Simulation summary

With r²SCAN, we obtain for cubic TaRuNiAl in F-43m (remark: doubtful: the average over energy may be far from the value at the Fermi level itself, and can even change the other way) a near-Fermi-level density of states (DOS, window half-width ≈ 0.2 eV) of 0.768 states/eV per atom.

With GFN1-xTB (tight binding), we obtain for TiO in P-62m (-0.8% biaxial strain in the (10-10) plane) a computed bandgap energy of 0.0 eV.

Calculations on CdAl2O4 in P-42m with SevenNet-l3i5 (machine-learned potential) yield a formation energy of -2.4 eV atom⁻¹. In experiments on CdAl2O4 (cubic), the formation enthalpy is -1916.9 kJ/mol, or -2.8382 eV/atom (298 K).

Calculations on tetragonal ordered Cd0.25Hg0.25Zn0.5Se in P-42m with HSE06 yield a mean atomic volume of 26 Å3/atom.

Calculations on rhombohedral Hf2RhAl3 in R-3m with MACE-MPA-0 (machine-learned potential) yield a formation energy of -0.7 eV atom⁻¹.

Calculations on tetragonal Cs2TeI4 in I4/mmm with PBEsol (remark: without LO-TO splitting) yield a highest phonon wavenumber at q = 0 (without LO–TO splitting) of 134 1/cm.

Calculations on hexagonal zinc(II) sulfide in P63mc with r²SCAN yield an a-axis lattice constant of 3.811 Å, a unit cell dimension c of 49.80 Å, a density of 4.134 g/cc and an average nearest-neighbour interatomic distance of 2.333 Å. Experiment gives ZnS (P63mc) a = 3.82, c = 50.08 Å (16-layer polytype, diffraction). Experiment gives ZnS (phase not stated) a density of 4.09 g/cm³ (Irtran 2).

With PBEsol, we obtain for tetragonal TiNbRu6 in P4/mmm a near-Fermi-level density of states (DOS, window half-width ≈ 0.2 eV) of 1.180 states/eV per atom, a polycrystalline shear modulus in the Voigt-Reuss-Hill approximation of 122.3 GPa, a Hill-averaged Young's modulus of 321.0 GPa, an elastic stiffness c11 of 392.3 GPa, an elastic stiffness c12 of 230.8 GPa and an elastic stiffness c13 of 231.1 GPa.

With PET-OMAD-S (machine-learned potential), we obtain for tetragonal Rh3Pt3Au2Zn4 in I4/mmm a bulk modulus K of 196 GPa.

With PET-OMat-S (machine-learned potential), we obtain for orthorhombic Yb2Ag3RuSi4 in C222 a formation energy of -0.4 eV atom⁻¹.

Calculations on hexagonal MoAlB4 in P6/mmm with LDA yield a near-Fermi-level density of states (DOS, window half-width ≈ 0.2 eV) of 0.371 states/eV per atom.

With PBEsol, we obtain for Sr2GaO4 in I4/mmm (on the lattice of Sr2AlO4) (remark: doubtful) a phonon contribution to the basal-plane electrical resistivity at room temperature of 90.76 μΩ·cm, a c-axis ρe-ph at room temperature of 152.0 μΩ·cm, a λep of 0.440 and an electron mean free path (EMFP) at room temperature of 1.939 nm.

Calculations on trigonal ordered AlAs0.25Sb0.75 in P3m1 (ε_[0001] = +1.5%, uniaxial) with PBEsol yield a strain energy per atom of 1.981 meV/atom and a uniaxial tensile stress (negative in compression) of 1.561 GPa.

Calculations on HfTa2MoO6 in R3 with PET-OMat-S (machine-learned potential) (remark: without LO-TO splitting) yield a highest phonon wavenumber at q = 0 (without LO–TO splitting) of 563 1/cm.

With PBEsol+SOC, we obtain for tetragonal Cs2NiF5 in P4/mmm a net magnetization of 0.0 μB per atom.

With optB86b-vdW, we obtain for monoclinic CsGaSe2 in C2/c (remark: doubtful: it includes the strain energy of another functional's geometry) a formation energy of -1.0 eV atom⁻¹.

Calculations on cubic CuGaGe in F-43m with LDA yield a formation energy of 0.0 eV atom⁻¹.

With optB88-vdW, we obtain for tetragonal Ba4SbSe2Br in I4/mmm a mean atomic volume of 40 Å3/atom.

With rVV10, we obtain for trigonal ZrPtSSe3 in P3m1 (+2.25% biaxial (0001) strain at constant perpendicular cell length) a lowest zone-center optical phonon frequency (negative if imaginary) of 24.27 1/cm.

With r²SCAN, we obtain for cubic HfPtNiIn in F-43m a density of 13.69 g/cc, an average nearest-neighbour interatomic distance of 2.783 Å, an a-axis lattice constant of 6.427 Å and an In-site bond length averaged over the 8 nearest neighbours of 2.783 Å.

Calculations on tetragonal Li2ZnSnS4 in I-42m with PBEsol yield an average electron effective mass of 0.25 m₀.

Calculations on monoclinic ordered Mg0.5Zn0.5Se0.75S0.25 in Pc with r²SCAN yield a highest Γ-point phonon frequency of the simulation cell of 338.5 1/cm and a MgZnS2–MgZnSe2 mixing energy (Pna21 endmembers as reference) of 1.855 meV/atom.

With PBEsol, we obtain for ZnZr6Sn in P-6m2 a near-Fermi-level density of states (DOS, window half-width ≈ 0.2 eV) of 0.855 states/eV per atom, a polycrystalline shear modulus in the Voigt-Reuss-Hill approximation of 43.16 GPa, a Hill-averaged Young's modulus of 114.1 GPa, an elastic stiffness c11 of 162.4 GPa, an elastic stiffness c12 of 91.05 GPa and an elastic stiffness c13 of 66.29 GPa.

With SOGGA11, we obtain for trigonal GaAlNP in P3m1 (ε_[11-20] = -2.25%, uniaxial) (remark: without LO-TO splitting) a highest phonon wavenumber at q = 0 (without LO–TO splitting) of 707 1/cm.